Calculated properties

crystal; symmetry; system; theory; remark; result; experiment
trigonal S2 Sn1 Te2 Ti1; P3m1, no. 156; -; r2SCAN+D3(BJ)+SOC; -; density of states within about 0.2 eV of the Fermi level 0.284 states/eV per atom; -
RhPtZnIn; Pmmm; -; PET-MAD-S 1.6 (machine-learned potential); -; bulk modulus 157 GPa; -
orthorhombic Hf1 Ti1 W1; Imma, no. 74; -; PBEsol; -; "density of states within about 0.2 eV of the Fermi level 1.534 states/eV per atom; shear modulus (Hill average) 37.49 GPa; Young's modulus (Hill average) 104.6 GPa; Drude plasma energy (mean over directions) 3.491 eV; resistivity times mean free path, ρλ (mean over directions) 10.77 10⁻¹⁶ Ω m²; Poisson's ratio (Hill average) 0.395"; -
tetragonal As1 Mg1 Sc1 Y2; P4/mmm, no. 123; -; SCAN+rVV10; -; density of states within about 0.2 eV of the Fermi level 0.964 states/eV per atom; -
orthorhombic Be1 Cd2 S2 Se1; Imm2, no. 44; -; r2SCAN; -; energy of formation -0.8 eV per atom; -
tetragonal As1 B4 Sb3; I-42m, no. 121; -; r2SCAN; -; energy of formation 0.2 eV per atom; -
hexagonal molybdenum phosphide (MoP); P-6m2, no. 187; strained +4.5% in shear between [0001] and [11-20]; PET-MAD-S 1.6 (machine-learned potential); without LO-TO splitting; top optical phonon 400 cm⁻¹; unstrained MoP (P-6m2): highest zone-centre phonon 409 cm⁻¹ (single crystal, Raman at room temperature)
monoclinic Lu1 S4 Ta1; C2/c, no. 15; uniaxially strained by +1.5% along [001]; HSE12+SOC; -; lowest optical phonon at the zone centre (negative if imaginary) 70.11 cm⁻¹; -